Computed values

When InAgAu (space group F-43m, cubic) is calculated with GGA-PBEsol, the density of states within about 0.2 eV of the Fermi level is 0.389 states/eV per atom, the mean Fermi velocity is 11.27 10⁵ m/s, the shear modulus (Hill average) is 1.80 GPa, the Young's modulus (Hill average) is 5.36 GPa, the elastic constant C11 is 90.78 GPa and the elastic constant C12 is 87.78 GPa.
When Ca2N (space group R-3m) is calculated with GGA-PBE, the density of states within about 0.2 eV of the Fermi level is 0.304 states/eV per atom, the mean Fermi velocity is 4.571 10⁵ m/s, the shear modulus (Hill average) is 15.15 GPa, the Young's modulus (Hill average) is 39.66 GPa, the elastic constant C11 is 100.7 GPa and the elastic constant C12 is 28.15 GPa.
When fcc elemental lithium is calculated with WC, the density of states within about 0.2 eV of the Fermi level is 0.495 states/eV per atom and the mean Fermi velocity is 7.987 10⁵ m/s.
We ran GGA-PBEsol on platinum (P = 1.5 GPa) and found that its density of states within about 0.2 eV of the Fermi level is 1.783 states/eV per atom, its mean Fermi velocity is 4.369 10⁵ m/s, its Drude plasma energy (mean over directions) is 8.934 eV and its resistivity times mean free path, ρλ (mean over directions) is 3.439 10⁻¹⁶ Ω m². When Pt (fcc, Fm-3m) at ambient pressure is measured, the plasma energy is 5.15 eV (optical).
When ε-titanium(II) hydride (space group I4/mmm, tetragonal) (P = 9 GPa) is calculated with r2SCAN+rVV10, the density of states within about 0.2 eV of the Fermi level is 0.272 states/eV per atom.
We ran WC on L12 TiPd3 (space group Pm-3m, cubic) (remark: doubtful) and found that its density of states within about 0.2 eV of the Fermi level is 0.325 states/eV per atom.
When titanium (space group P6/mmm, hexagonal) (P = 4 GPa) is calculated with r²SCAN, the density of states within about 0.2 eV of the Fermi level is 0.802 states/eV per atom, the mean Fermi velocity is 2.253 10⁵ m/s, the Drude plasma energy (mean over directions) is 2.998 eV, the Drude plasma energy (in the basal plane) is 2.961 eV, the Drude plasma energy (along c) is 3.072 eV and the resistivity times mean free path, ρλ (mean over directions) is 16.30 10⁻¹⁶ Ω m². Experimentally, Ti (P63/mmc) at ambient pressure has a plasma energy of 2.52 eV (Drude fit by eye to infrared optical constants).
We ran GGA-PBEsol on rock-salt ScP (space group Fm-3m) and found that its density of states within about 0.2 eV of the Fermi level is 0.132 states/eV per atom, its Drude plasma energy (mean over directions) is 3.270 eV and its resistivity times mean free path, ρλ (mean over directions) is 34.65 10⁻¹⁶ Ω m².
When MgLi (space group P-6m2, hexagonal) (with the lattice vectors of LiPt) is calculated with GGA-PBE, the density of states within about 0.2 eV of the Fermi level is 0.430 states/eV per atom and the mean Fermi velocity is 7.545 10⁵ m/s.
When HfNbSi2 (space group P4/mmm) is calculated with GGA-PBEsol, the density of states within about 0.2 eV of the Fermi level is 0.617 states/eV per atom, the mean Fermi velocity is 3.994 10⁵ m/s, the shear modulus (Hill average) is 52.69 GPa, the Young's modulus (Hill average) is 140.6 GPa, the elastic constant C11 is 209.6 GPa and the elastic constant C12 is 171.6 GPa.
When hcp scandium is calculated with r²SCAN, the density of states within about 0.2 eV of the Fermi level is 1.921 states/eV per atom, the mean Fermi velocity is 2.358 10⁵ m/s, the Drude plasma energy (mean over directions) is 3.792 eV, the Drude plasma energy (in the basal plane) is 3.080 eV, the Drude plasma energy (along c) is 4.916 eV and the resistivity times mean free path, ρλ (mean over directions) is 9.100 10⁻¹⁶ Ω m².
When VMoTiC2 (space group R3m, rhombohedral) is calculated with r²SCAN, the density of states within about 0.2 eV of the Fermi level is 0.383 states/eV per atom, the Drude plasma energy (mean over directions) is 4.264 eV, the Drude plasma energy (in the basal plane) is 4.235 eV, the Drude plasma energy (along c) is 4.323 eV, the resistivity times mean free path, ρλ (mean over directions) is 13.71 10⁻¹⁶ Ω m² and the resistivity times mean free path, ρλ (in the basal plane) is 14.06 10⁻¹⁶ Ω m².